Calculated properties

As measured, unstrained Ca3GeO (Pm-3m) has a volume of 21.14 Å³/atom (diffraction). At the HSE06 level, cubic antiperovskite Ca₃GeO (+0.75% [001] uniaxial strain) shows a volume of 21.1 Å³/atom. At the r²SCAN+rVV10 level, Ra2TeF2 in I4/mmm shows a volume of 28.6 Å³/atom.